Crystal  Space group  Functional  Computed band gap [eV]  lab value
rhombohedral SbSiTe3  R-3, no. 148  an optimally tuned hybrid with spin-orbit coupling  0.6  band gap 0.6 eV (powder, optical absorption edge)